Computed values

With DFT (PBE), we obtain for LuMn₆Al₆ (space group Immm) a heat of formation of -0.25 eV/atom.
Calculations on Si2HfCN2 (space group P3m1) with DFT (PBE) yield an atomic volume of 11.2 Å³/atom.
With DFT (PBEsol), we obtain for In₂Ga₂PAs₃ (space group Pm) ((001)-plane biaxial strain: -3.6%, cell clamped out of plane) a theoretical band gap of 0.32 eV.
Calculations on KNaPt₄Se₃S₃ (space group Cm) with HSE06@PBE yield a theoretical direct band gap of 1.747 eV.
With GW (G0W0@PBE), we obtain for GaAl2As3 (space group I-4m2) (-2% biaxial strain in the (001) plane) a theoretical direct band gap of 2.087 eV.
Calculations on Fe2Co3Ni2 (space group I4mm) with DFT (PBE) yield a density of states within about 0.2 eV of the Fermi energy of 0.971 states/eV per atom, a spin polarization near the Fermi level of -60.25 % and a largest local magnetic moment (spin contribution) of 2.525 μB.
Measurements on HgGa2S4 (defect chalcopyrite, I-4) find a bulk modulus of 48.1 GPa (powder, high-pressure experiment). With SevenNet-l3i5 (machine-learned potential), we obtain for mercury gallium sulfide (space group Aem2) a compression modulus of 34 GPa.
Calculations on W2Mo2SeTe7 (space group P3m1) with DFT-LDA (remark: doubtful: it includes the strain energy of another functional's geometry) yield a heat of formation of -0.24 eV/atom.
With AM05, we obtain for CoNi3W8 (space group Pm-3m) a density of states within about 0.4 eV of the Fermi energy of 1.228 states/eV per atom, a spin polarization near the Fermi level of -8.94 % and a largest local magnetic moment (spin contribution) of 0.909 μB.
When BeCl2 (Ibam) is measured, the volume is 22.58 Å³/atom (diffraction). Calculations on α-beryllium dichloride (space group Ibam) with PBE+D3 yield an atomic volume of 23.0 Å³/atom.
With DFT (PBEsol), we obtain for L21 MnRh₂Sn a lowest zone-center optical phonon frequency (negative if imaginary) of 160.5 cm-1.
Calculations on Hg₂SnF₆ (space group P-31m) with PBE+D3 yield a m_e* of 0.39 m₀.
As measured, unstrained SnO (P4/nmm) has a band gap of 0.7 eV. Calculations on SnO (space group Pmn21) (+0.75% shear strain between [001] and [100]) with DFT-LDA yield a theoretical band gap of 1.25 eV.
When ZrO2 (tetragonal, P42/nmc) is measured, the smallest direct gap is 5.87 eV (film, nanostructure, 5 nm layers in Al2O3 nanolaminate, Al2O3 absorption subtracted, optical transmission and reflection). With DFT (PBE), we obtain for zirconium oxide (space group P4₂/nmc) (+2% strain applied along the [001] axis) a theoretical direct band gap of 4.210 eV.
Calculations on zinc-blende CdTe (space group F-43m) (+1% biaxial strain in the (111) plane) with CHGNet 0.3.0+D3(BJ) (machine-learned potential) yield an E(ε) − E(0) of 0.123 meV atom⁻¹ and a mean in-plane stress (negative in compression) of 0.020 GPa.
Calculations on MoW₃S₆Se₂ (space group Cm) (+0.8% strain applied along the [001] axis) with PBE+D3(BJ) yield a lattice parameter a of 25.15 Å, a cell length b of 3.178 Å, a c-axis lattice parameter of 5.557 Å, a ρ of 7.649 g/cc, an average nearest-neighbor distance of 2.427 Å and a min. S–1NN distance of 2.400 Å.
With DFT (PBE), we obtain for Sn₄CdSTe₄ (space group R3m) a ρ of 6.185 g/cc, an average nearest-neighbor distance of 3.077 Å, a lattice parameter a of 4.425 Å, a c-axis lattice parameter of 53.67 Å and an average Cd-site bond length (6 nearest neighbors) of 2.995 Å.
As measured, GaPO4 (P3121) has a band gap of 7.1 eV. Calculations on gallium orthophosphate (space group I-4) with GW (G0W0@PBE) yield a theoretical band gap of 7.70 eV.
Experimentally, LaFeO3 (orthorhombic perovskite, Pnma) at ambient pressure has a saturation moment per atom of 0.0088 μB (single crystal, in a saturating field, weak ferromagnetic moment of canted antiferromagnet). With DFT (PBEsol), we obtain for rhombohedral lanthanum orthoferrite (pressurized to 6 GPa) a magnetic moment per atom of 0.00 μB/atom.
Experiment gives GaN (F-43m) a highest zone-centre phonon of 552 cm⁻¹. With DFT (PBE), we obtain for rock-salt gallium(III) nitride (remark: without LO-TO splitting) a highest phonon wavenumber at q = 0 (without LO–TO splitting) of 207 cm-1.
As measured, CuInTe2 (I-42d) has a volume of 29.33 Å³/atom (diffraction). With WC, we obtain for chalcopyrite copper indium ditelluride an atomic volume of 30.3 Å³/atom.
Calculations on InB₃N₄ (space group Imm2) with r²SCAN+D3(BJ) yield a heat of formation of -0.17 eV/atom.
Calculations on Ba₂HgAl₂O₆ (space group R-3m) (at the lattice parameters of Ba₂HgGa₂O₆) with DFT (PBEsol) yield an average nearest-neighbor distance of 1.955 Å and an average Al-site bond length (3 nearest neighbors) of 1.711 Å.
In experiments on Ta2O5 (phase not stated), the formation enthalpy is -2090.9 kJ/mol (298 K). Calculations on Ta2O5 (space group Pbam) with MACE-MPA-0 (machine-learned potential) yield a heat of formation of -2.96 eV/atom.